crystal; space group; system; functional; remark; result; observed
trigonal Hf2TiC3; P-3m1; -; PET-OMAD-S (machine-learned potential); -; lowest optical-branch frequency at the BZ center (negative for an imaginary mode) 115.5 cm-1; -
PdAg4Cd2In; R-3m; -; DFT-PBE; -; "mass per unit volume 9.637 g cm⁻³; avg. NN distance rNN 2.851 angstrom; a-axis lattice constant 4.724 angstrom; c lattice constant 23.47 angstrom; average distance from the In site to its 8 nearest neighbors 2.920 angstrom"; -
cubic La2TiCoO6; Fm-3m; at 4 GPa; PBEsol+U; -; "mean density of states in a window of roughly ±0.2 eV centred on EF 0.454 states/eV per atom; spin polarisation in the vicinity of the Fermi level -100 %; largest local spin magnetic moment μ_spin 2.698 Bohr magnetons"; La2TiCoO6 (P21/c) at ambient pressure: ordered moment 2.88 μB (for Co, 1.5 K, neutron powder diffraction)
In3Al2As2Sb3; Imm2; -3% uniaxial strain along [001], other dimensions held; DFT-PBE; -; "avg. NN distance rNN 2.645 angstrom; shortest In–neighbor distance in the first coordination shell 2.668 angstrom; first-shell In bond distance (max.) 2.804 angstrom"; -
CdZnGe2O6; R3; -; DFT-PBEsol; doubtful; directionally averaged hole effective mass (harmonic mean) 2.843 m0; -
cubic YFeO3; Pm-3m; -; DFT (r2SCAN); -; magnetic moment per atom 0.74 Bohr magnetons per atom; -
CuInPCl; P-6m2; -; DFT-PBE; -; mean atomic volume 24.0 Å^3/atom; -
trigonal Cs4BiTaF12; P-3m1; -; HSE06@PBE; -; computed bandgap energy 4.64 eV; -
tetragonal ordered Cd0.5Zn0.5O; P-4m2; -; DFT-PBE; -; lowest optical-branch frequency at the BZ center (negative for an imaginary mode) 100.2 cm-1; -
cubic SrF2; Fm-3m; -; DFT-PBEsol; -; mean atomic volume 15.9 Å^3/atom; volume 15.54 Å³/atom (diffraction)
Mo2STe3; P-3m1; -; rev-vdW-DF2; -; "a-axis lattice constant 3.439 angstrom; c lattice constant 27.31 angstrom; mass per unit volume 7.204 g cm⁻³; avg. NN distance rNN 2.633 angstrom; shortest Mo–neighbor distance in the first coordination shell 2.460 angstrom; first-shell Mo bond distance (max.) 2.730 angstrom"; -
rhombohedral Al8P7N; R3m; -; MACE-MPA-0 (machine-learned potential); -; "VRH shear modulus G 35.48 GPa; VRH-averaged elastic modulus E 94.92 GPa; stiffness matrix element C11 141.8 GPa; stiffness matrix element C12 84.23 GPa; stiffness matrix element C13 59.40 GPa; stiffness matrix element C33 189.9 GPa"; -